DFT results

PET-OMat-S (machine-learned potential) run on La3N3O4Ti2 (I-4m2) finished: volume per atom = 13.5 A^3/atom
DFT-PBE run on LuCrSn (Pnma) finished: volume per atom = 22.4 A^3/atom
DFT-r2SCAN run on BiKO6Ti2 (P4/mmm) finished: volume per atom = 11.8 A^3/atom
DFT-PBE run on Ba2O9SrTi3 (P4/mmm), +1% [001] uniaxial strain finished: volume per atom = 12.8 A^3/atom
vdW-DF-cx run on HfTaMoC3 (C2/m) finished: volume per atom = 11.2 A^3/atom
PET-MAD-S 1.6 (machine-learned potential) run on ordered Ge0.25Si0.75O2 (P2/m) finished: volume per atom = 8.2 A^3/atom
PET-OMAD-S (machine-learned potential) run on As3Ga2In2Sb (Cm), (001)-plane biaxial strain: -1.5% finished: volume per atom = 26.3 A^3/atom
DFT-PBEsol run on CrB-type BNi, +0.75% [001] uniaxial strain finished: volume per atom = 7.9 A^3/atom [experiment: unstrained BNi (Cmcm): volume 8.02 Å³/atom (diffraction)]
PW91 run on Cd3Hg2Te7Zn2 (R3m), (0001)-plane biaxial strain: +0.75% finished: volume per atom = 34.0 A^3/atom
DFT-PBE run on cubic O3PbTi (Pm-3m), relaxed from Pm-3m finished: volume per atom = 12.6 A^3/atom [experiment: O3PbTi (P4mm): volume 12.62 Å³/atom (298 K, diffraction)]
DFT-PBE run on O2Ti (P42/nmc), 8 GPa finished: volume per atom = 9.6 A^3/atom [experiment: O2Ti (P42/mnm) at ambient pressure: volume 10.40 Å³/atom (diffraction)]
DFT-PBEsol run on rock-salt ScSb (Fm-3m) finished: volume per atom = 24.5 A^3/atom [experiment: volume 25.14 Å³/atom (diffraction)]
WC run on wurtzite GaSb finished: volume per atom = 28.6 A^3/atom
PBE+D3(BJ) run on Mn2Sb2Te5 (P-3m1) finished: volume per atom = 27.5 A^3/atom
DFT-r2SCAN run on L12 Al3Sc (Pm-3m), 8 GPa finished: volume per atom = 15.9 A^3/atom
DFT-PBEsol run on PdSe2 (Pa-3) finished: volume per atom = 19.4 A^3/atom [experiment: PdSe2 (Pbca): volume 21.20 Å³/atom (diffraction)]
DFT-PBE run on Al2HfO6Pb (P4/mmm), 6 GPa finished: volume per atom = 10.1 A^3/atom
MACE-MPA-0 (machine-learned potential) run on CdHg6Se2Te5 (R3m) finished: volume per atom = 35.3 A^3/atom
PET-OMat-S (machine-learned potential) run on monoclinic HfO2 (P21/c) finished: volume per atom = 11.7 A^3/atom [experiment: volume 11.53 Å³/atom (diffraction)]
DFT-PBEsol run on MoNb (Cmmm), (001)-plane biaxial strain: -3% finished: volume per atom = 15.9 A^3/atom
WC run on Pt2Si2Y (P4/nmm) finished: volume per atom = 17.1 A^3/atom
PBE+U run on Al3Co5FO9 (Pm) finished: volume per atom = 11.9 A^3/atom
DFT-PBE run on Ge2NiPd3Si2 (Pm), +1.5% [100] uniaxial strain finished: volume per atom = 15.2 A^3/atom
WC run on Se3Y4 (R-3m) finished: volume per atom = 25.1 A^3/atom
DFT-PBEsol run on LuYOsMg (F-43m) finished: volume per atom = 20.7 A^3/atom
GFN1-xTB (tight binding) run on β-Sn (I41/amd) finished: volume per atom = 22.2 A^3/atom [experiment: volume 27.05 Å³/atom (diffraction)]
DFT-PBE run on GeHgLi2O4 (C2221) finished: volume per atom = 13.2 A^3/atom
SevenNet-0 (machine-learned potential) run on NiAs-type CrTe (P63/mmc) (remark: not the ground state) finished: volume per atom = 23.3 A^3/atom [experiment: volume 21.31 Å³/atom (diffraction)]
SevenNet-l3i5 (machine-learned potential) run on AlB2-type ScB2 (P6/mmm), -1% uniaxial strain along [11-20] finished: volume per atom = 10.0 A^3/atom [experiment: unstrained ScB2 (P6/mmm): volume 10.08 Å³/atom (diffraction)]
DFT (LDA) run on Ge3Si2Sn (Cm) finished: volume per atom = 22.7 A^3/atom
rev-vdW-DF2 run on RuNiSi4 (R-3m), at 2.5 GPa finished: volume per atom = 14.1 A^3/atom
DFT-PBEsol run on Hg6SSe3Te2 (P3m1) finished: volume per atom = 30.3 A^3/atom